Simulation summary

Experiment gives unstrained Fe3Sn (P63/mmc) a volume of 13.98 Å³/atom (diffraction). MACE-MPA-0 (machine-learned potential) gives hexagonal Fe3Sn (-1.2% biaxial strain in the (0001) plane) a volume per atom of 13.9 Å^3/atom. DFT-r2SCAN predicts that monoclinic NaAuS3 in C2/c has a volume per atom of 24.2 Å^3/atom. GFN1-xTB (tight binding) gives rhombohedral GeSi7C2 in R3m a volume per atom of 17.9 Å^3/atom. DFT-r2SCAN predicts that tetragonal LaZr2NbO8 in I-4 has a volume per atom of 12.5 Å^3/atom.